[r2SCAN+rVV10] tetradymite-type Bi2Te2Se (R-3m): bulk modulus = 30 GPa [experiment: Bi2Te2Se (alloy, R-3m): bulk modulus 38.3 GPa (synchrotron powder diffraction)]